Calculated properties

[r²SCAN+U] BiFeSbO6 (space group P-3) (remark: without LO-TO splitting): ω_max(Γ) = 673 1/cm
[r²SCAN] Cs2CdV2O6Cl2 (space group Cm) (remark: without LO-TO splitting): ω_max(Γ) = 995 1/cm
[r²SCAN+U] orthorhombic samarium chromite (remark: without LO-TO splitting): ω_max(Γ) = 714 1/cm
[r²SCAN+rVV10] TlDySe2 (space group R-3m) (remark: without LO-TO splitting): ω_max(Γ) = 167 1/cm
[r²SCAN+rVV10] rhombohedral MgSe (magnesium selenide) (space group R3m) (remark: without LO-TO splitting): ω_max(Γ) = 318 1/cm
[r²SCAN] SrAg2TiS4 (space group I222) (remark: without LO-TO splitting): ω_max(Γ) = 407 1/cm
[r²SCAN+rVV10] monoclinic Pb6SeS5 (space group C2/m) (remark: without LO-TO splitting): ω_max(Γ) = 226 1/cm
[r²SCAN+U] orthorhombic In2MoSbO8 (space group Cmmm) (remark: without LO-TO splitting): ω_max(Γ) = 785 1/cm
[r²SCAN] tetragonal MgGeN2 (magnesium germanium nitride) (space group I-42d) (remark: without LO-TO splitting): ω_max(Γ) = 756 1/cm
[r²SCAN+rVV10] orthorhombic BaCaMnTe3 (space group Pnma) (remark: without LO-TO splitting): ω_max(Γ) = 224 1/cm
[r²SCAN] Zn3O(SO4)2 (space group Cmcm) (remark: has imaginary modes; without LO-TO splitting): ω_max(Γ) = 1204 1/cm
[r²SCAN+rVV10] trigonal iron thiogallate (remark: without LO-TO splitting): ω_max(Γ) = 450 1/cm
[r²SCAN] rhombohedral SrCaIn4O8 (space group R3m) (remark: without LO-TO splitting): ω_max(Γ) = 630 1/cm
[r²SCAN+U] rhombohedral Ba2La2NiTe2O12 (space group R-3) (remark: without LO-TO splitting): ω_max(Γ) = 720 1/cm
[r²SCAN] tetragonal W2B (ditungsten boride) (space group I4/mcm) (remark: has imaginary modes; without LO-TO splitting): ω_max(Γ) = 589 1/cm
[r²SCAN] orthorhombic Zn2SiO4 (zinc silicate) (space group Pbca) (remark: without LO-TO splitting): ω_max(Γ) = 980 1/cm
[r²SCAN] BaSiO3 (space group C2/c) (remark: without LO-TO splitting): ω_max(Γ) = 1119 1/cm
[r²SCAN] triclinic RbScHBP2O9 (space group P-1) (remark: without LO-TO splitting): ω_max(Γ) = 3710 1/cm
[PBEsol+U] tetragonal MnSnRuO6 (space group P4_2nm) (remark: without LO-TO splitting): ω_max(Γ) = 752 1/cm
[r²SCAN] Ca3Ag2F8 (space group P2/m) (remark: without LO-TO splitting): ω_max(Γ) = 411 1/cm
[r²SCAN] monoclinic Bi6TiV2O16 (space group C2) (remark: without LO-TO splitting): ω_max(Γ) = 906 1/cm
[r²SCAN] La2Ti2SiO9 (space group C2/m) (remark: without LO-TO splitting): ω_max(Γ) = 1041 1/cm
[r²SCAN+rVV10] GaAlSbAs (space group R3m) (remark: without LO-TO splitting): ω_max(Γ) = 364 1/cm
[r²SCAN+rVV10] β-gallium(II) sulfide (space group P6_3/mmc) (remark: without LO-TO splitting): ω_max(Γ) = 366 1/cm [experimental value: highest zone-centre phonon 359 cm⁻¹ (layered hexagonal, Raman spectroscopy)]
[r²SCAN] RuIrO4 (space group I41md) (remark: without LO-TO splitting): ω_max(Γ) = 735 1/cm
[r²SCAN] monoclinic Mg2HfZrN4 (space group P2/m) (remark: without LO-TO splitting): ω_max(Γ) = 664 1/cm
[r²SCAN+rVV10] Ta(NH3)3F5 (space group P21/c) (remark: without LO-TO splitting): ω_max(Γ) = 3531 1/cm
[r²SCAN] tetragonal Ag4MgF6 (space group P4/mnc) (remark: has imaginary modes; without LO-TO splitting): ω_max(Γ) = 504 1/cm
[r²SCAN] monoclinic Nd3Si2O8Cl (space group C2/c) (remark: without LO-TO splitting): ω_max(Γ) = 1030 1/cm
[r²SCAN] LiMo2SbO8 (space group C2/c) (remark: without LO-TO splitting): ω_max(Γ) = 946 1/cm
[r²SCAN] orthorhombic Mg3MoN4 (space group Pmn2_1) (remark: without LO-TO splitting): ω_max(Γ) = 881 1/cm
[r²SCAN] cristobalite-type BPO4 (space group I-4) (remark: without LO-TO splitting): ω_max(Γ) = 1128 1/cm